AgPd(IO3)3 (space group P-1), on the r2SCAN structure by G₀W₀@r2SCAN -> calculated band gap E_g 3.5 eV
β-Ti3Au (space group Pm-3n) by DFT (PBEsol) -> unit-cell parameter a 5.040 Å; vs experiment: a = 5.094 Å (A15)
P2S6Zn2 (space group C2/m) by OFR2 -> volume per atom 20 Å^3/atom
AgTi2 (space group I4/mmm) by DFT (PBEsol) -> enthalpy of formation -0.1 eV atom⁻¹; vs experiment: formation enthalpy -6.901 kJ/mol (powder, direct synthesis calorimetry)
NaH (space group Fm-3m) by DFT (r2SCAN) -> enthalpy of formation -0.3 eV atom⁻¹; vs experiment: formation enthalpy -56.3 kJ/mol (at 298 K, from a table of selected values)
rock-salt MnO (space group Fm-3m) by optB86b-vdW -> volume per atom 11 Å^3/atom; vs experiment: volume 10.99 Å³/atom (diffraction)
α-CdO4S (space group Pmn2_1) by r2SCAN0 -> calculated smallest direct gap 6.91 eV
beta-pyrochlore CsO6Os2 by optB86b-vdW -> spin magnetic moment μ_S on the osmium atom 0.00 μB
C4HgK2N4 (space group Fd-3m) by B3LYP -> unit-cell parameter a 13.055 Å; vs experiment: a = 12.784 Å (spinel-type, 298 K, neutron powder diffraction)
rock-salt HfN (space group Fm-3m) by OFR2 -> P-wave velocity 6.03 km/s, transverse acoustic velocity 3.40 km/s, Debye temp. 491 K; vs experiment: Debye temperature 421 K (B1, calorimetric, computed per mole of metal atoms only, low-temperature specific heat)
B4Mg (space group Pnma) by DFT (PBE) -> enthalpy of formation -0.1 eV atom⁻¹; vs experiment: formation enthalpy -0.1527 eV/atom (calorimetry)
rock-salt FRb (space group Fm-3m) by DFT (PBE) -> unit-cell parameter a 5.745 Å; vs experiment: a = 5.63 Å (NaCl structure, x-ray diffraction)
C15 Fe2Lu by LAK -> magnetization M 1.3 μB per atom; vs experiment: saturation moment per atom 0.99 μB (C15)
Cu3Mg(OH)6Cl2 (space group P-3m1) by DFT (PBEsol) -> spin magnetic moment μ_S on the copper atom 0.60 μB
cubic AgCl6Cs2Sb by AM05 -> unit-cell parameter a 10.689 Å; vs experiment: a = 10.701 Å (powder X-ray diffraction)
baddeleyite-type HfO2 by DFT (r2SCAN) -> calculated band gap E_g 4.5 eV; vs experiment: band gap 5.7 eV (monoclinic)